First-principles data

We ran GGA-PBEsol on the (100) surface of InAlN2 [Pna21] (11.4 Å film) and found that its ionization energy is 5.35 eV.

When β-silicon nitride (0001) (4.4 Å thick film) is calculated with SevenNet-0 (machine-learned potential), the surface energy is 2.73 J/m2. Experimentally, Si3N4 (phase not stated) has a mean surface energy of 1.8 J/m² (clean powder surface).

We ran GGA-PBEsol on the (11-20) surface of Li4Cu2AgAl [R-3m] (4.2 Å film) and found that its work function is 2.93 eV.

We ran rev-vdW-DF2 on a neutral Se-on-Mo antisite defect in trigonal ordered W0.5Mo0.5SeTe [P3m1, no. 156] (periodic cell with 24 atoms) (remark: doubtful: the moment doesn't fit the electron count, so bands are partly filled on this k-mesh) and found that its calculated gap between filled and empty levels is 0.000 eV.

When the (1 1 0) face of orthorhombic NiCuZn2 intermetallic [Pmmm, no. 47] (6.3 Å thick film) is calculated with r²SCAN, the work function is 4.83 eV.

We ran Stillinger-Weber (force field) on the (11-20) surface of wurtzite CdTe [P63mc] (7.0 Å film) and found that its surface energy is 0.55 J/m2.

We ran HSE06@PBE on monoclinic ordered GeS0.5Te0.5 (0 1 0) [Cm, no. 8] (6.0 Å thick film) and found that its ionization energy is 4.99 eV.

We ran HSE on P substituting for S in a sheet of InS (5.56% P) and found that its ionization energy is 6.57 eV.

We ran HSE06@PBE on the (1 0 0) face of monoclinic ZnSiO3 (zinc metasilicate) [C2/m, no. 12] (17.6 Å thick film) and found that its electron affinity is 4.41 eV.

We ran GGA-PBE on trigonal Si2CGe (11-20) [P3m1, no. 156] (6.9 Å thick film) and found that its ionization energy is 4.40 eV.

We ran PET-OMat-S (machine-learned potential) on monoclinic La2Pt3AuSn2Si2 [C2, no. 5] (remark: doubtful: the cell and its end members may not have kept one structure) and found that its energy of mixing from La2Pt3AuSi4 and La2Pt3AuSn4 in the C2 structure is 86.40 meV/atom.

When a 2D sheet of monoclinic BiTaSe4 (bismuth tantalum selenide) [Cm, no. 8] (2 ML) is calculated with PBE+D3(BJ), the cleavage energy is 0.45 J/m2.

When monoclinic ordered Hf0.5Zr0.5Au2 (1 0 0) [C2/m, no. 12] (4.4 Å thick film) is calculated with GGA-PBEsol, the surface energy is 1.58 J/m2.

When the (0 0 1) face of monoclinic Li3Mg2 intermetallic [C2/m, no. 12] (8.9 Å thick film) is calculated with PET-OMat-S (machine-learned potential), the surface energy is 0.65 J/m2.

When the (100) surface of Ti5VN6 [C2/m] (18.8 Å film) is calculated with r²SCAN, the work function is 2.86 eV.

When the (110) surface of CrCo [P4/mmm] (5.2 Å film) is calculated with GGA-PBE (remark: doubtful), the work function is 4.65 eV.

We ran MACE-MPA-0 (machine-learned potential) on monoclinic NiCuSe2S2 (1 1 0) [P2/m, no. 10] (11.6 Å thick film) and found that its surface energy is 0.20 J/m2.

When monoclinic ordered ScTa0.5Nb0.5O4 [P2, no. 3] is calculated with GW (G0W0@PBEsol), the calculated band gap is 5.40 eV.

When orthorhombic ordered Zr0.5Ti0.5NbB4 [Cmmm, no. 65] is calculated with PET-OMat-S (machine-learned potential), the energy of formation is -0.86 eV/atom.

When ZrGa2-type TiAl2 is calculated with GGA-PBE, the lattice constant a is 3.934 Å, the lattice constant b is 12.15 Å, the lattice constant c is 4.006 Å, the density is 3.531 g/cm³, the mean distance to the nearest neighbour is 2.732 Å and the shortest distance between two atoms is 2.717 Å. In experiments on TiAl2 (Cmmm), a = 3.959, b = 12.094 Å (diffraction, on the paper's own axes). In experiments on TiAl2 (I41/amd), the density is 3.512 g/cm³ (X-ray density).

We ran GGA-PBEsol on orthorhombic HfZrN (hafnium zirconium nitride) [Pmn2_1, no. 31] and found that its energy of formation is -1.37 eV/atom.

We ran rev-vdW-DF2 on the (11-20) surface of InGa4P3As2 [R3m] (4.0 Å film) (remark: doubtful: it includes the strain energy of another functional's geometry) and found that its surface energy is 0.59 J/m2.

We ran PET-MAD-S 1.6 (machine-learned potential) on tetragonal ordered ZnSe0.2Te0.8 [I-4, no. 82] and found that its energy of formation is -0.64 eV/atom.

We ran GGA-PBEsol on Fe2SeTe [Pmmn] (remark: doubtful) and found that its net moment is 0.81 μB/atom.